{"formula": "WO3", "sg": "I41md", "experimental value": "WO3 (P21/c): volume 13.22 Å³/atom (diffraction)", "xc": "r²SCAN+U", "volume [Å³ per atom]": 17.1}
{"formula": "RbHf3TiN5", "sg": "R-3m", "xc": "DFT-r2SCAN", "elongation of the equilibrium shape": 1, "flatness of the equilibrium shape": 4, "share of the equilibrium shape on its main form of face [%]": 67, "mean surface energy of the equilibrium shape [J/m²]": 0.78, "formation energy of a 5 nm particle [eV per atom]": -1.546, "sphericity of the equilibrium shape": 0.64}